Simulation summary

* XeF2 (I4/mmm): PET-OMAD-S+D3(BJ) (machine-learned potential) (remark: without LO-TO splitting) maximum zone-center phonon frequency (no LO-TO splitting) 486 cm⁻¹
* Bi10SrBa (C2/m): HSE06 atomic volume 34.1 Å³ per atom
* Al2In3Sb2As3 (R3m), -1% uniaxial strain along [1-100]: PET-MAD-S 1.6 (machine-learned potential) (remark: without LO-TO splitting) maximum zone-center phonon frequency (no LO-TO splitting) 358 cm⁻¹
* IrMoZrHf (F-43m): PET-OMat-S (machine-learned potential) longitudinal sound speed in the polycrystalline material 4.642 km s⁻¹, transverse elastic wave velocity in the polycrystal 2.353 km s⁻¹, Debye temperature from elastic wave velocities 300.6 K
* TiS (I41md): PBEsol unit-cell parameter a 3.195 angstrom, lattice parameter c 11.19 angstrom, crystal density 4.647 g/cm³, average nearest-neighbor distance 2.447 angstrom; vs observed: TiS (P63/mmc): density 4.46 g/cm³
* Mg6GeO8 (Fm-3m): mBJ calculated bandgap energy 6.63 eV
* Be4SeTe3 (P-4m2), at 6 GPa: TASK calculated Eg^dir 2.773 eV
* CdAg2SiSe4 (I-42m): PBEsol atomic volume 25.0 Å³ per atom
* Zn2GeSiN4 (I-42m): TM (remark: doubtful: it includes the strain energy of another functional's geometry) enthalpy of formation -0.49 eV atom⁻¹
* ZrGeO4 (C2221): rigid-ion Morse (force field) atomic volume 26.6 Å³ per atom; vs observed: ZrGeO4 (I41/a): volume 10.41 Å³/atom (diffraction)
* Zr2ScMgN (P4/mmm): r2SCAN crystal density 4.816 g/cm³, average nearest-neighbor distance 2.437 angstrom, unit-cell parameter a 4.521 angstrom, lattice parameter c 4.482 angstrom, average nearest-neighbor distance at the 2-coordinate Zr site 2.261 angstrom
* CdZn3S4 (P-43m): HSE06 (remark: doubtful: it includes the strain energy of another functional's geometry) energy of mixing ΔE_mix (reference states: ZnS and CdS, both in space group F-43m) 14.47 meV per atom
* La2AsSe (Pmmn): OFR2 D(E) averaged from about 0.2 eV below to about 0.2 eV above EF 0.373 states/eV per atom
* Al2LaSb (P4/mmm): MACE-MPA-0 (machine-learned potential) enthalpy of formation -0.44 eV atom⁻¹
* RuMoTi2 (Fm-3m): mBEEF atomic volume 14.8 Å³ per atom
* Ga3AlZn4O10 (Fmm2): r2SCAN enthalpy of formation -1.84 eV atom⁻¹
* Cd3Zn3S4Te2 (P3m1): PET-OMat-S (machine-learned potential) modulus of rigidity (Hill average) 19.39 GPa, E_Hill 51.47 GPa, c11 77.41 GPa, c12 38.88 GPa, c13 31.00 GPa, c33 90.32 GPa
* Ir3Mg (Cmmm), on the lattice of Ir3Zn: rVV10 D(E) averaged from about 0.2 eV below to about 0.2 eV above EF 0.821 states/eV per atom, mean magnitude of the group velocity on the Fermi surface 4.765 10⁵ m/s
* Zr6MoTi2N3 (C2/m), -2% uniaxial strain along [010]: r2SCAN atomic volume 16.7 Å³ per atom
* gamma-GeTe (Pnma), +3% biaxial strain in the (001) plane: r²SCAN+rVV10 maximum first-shell Te–neighbour separation r_max 3.428 angstrom, out-of-plane strain ε⊥ for the (001) orientation -1.100 %
* In2AuCu2 (P3m1): r2SCAN crystal density 10.32 g/cm³, average nearest-neighbor distance 2.602 angstrom, unit-cell parameter a 4.400 angstrom, lattice parameter c 5.317 angstrom, average nearest-neighbor distance at the 11-coordinate Cu site 2.771 angstrom
* NiTaSi (P-62m): HSE12s+SOC D(E) averaged from about 0.2 eV below to about 0.2 eV above EF 0.452 states/eV per atom
* BiCrO4 (C2/c): PBEsol (remark: doubtful: it relaxed to a cell whose proportions differ from the given one's by over 8%) minimum optical phonon frequency ω_min at the Γ point (imaginary modes negative) 72.65 cm⁻¹
* PdBa2Se (R-3m): LDA+SOC (remark: doubtful) electron effective mass 0.18 m_0
* Li2Ca2SeTeF2 (P4mm): HISS atomic volume 18.5 Å³ per atom
* W2Rh3Zn (P4/mmm): optB86b-vdW enthalpy of formation -0.27 eV atom⁻¹
* χ-Co3W, -3% biaxial strain in the (0001) plane: HSEsol (remark: doubtful; without LO-TO splitting) maximum zone-center phonon frequency (no LO-TO splitting) 381 cm⁻¹
* MoVSi2Ge2 (Cm): r2SCAN enthalpy of formation -0.23 eV atom⁻¹
* Mn2N (Pnnm): PBEsol atomic volume 9.3 Å³ per atom
* Pt3Ru3GeSi2 (P-62m): PBEsol (remark: without LO-TO splitting) maximum zone-center phonon frequency (no LO-TO splitting) 444 cm⁻¹
* NiMo (Pmma): optB88-vdW D(E) averaged from about 0.2 eV below to about 0.2 eV above EF 0.928 states/eV per atom
* ZnC4H4Se4 (C2): HSE12 calculated Eg^dir 2.909 eV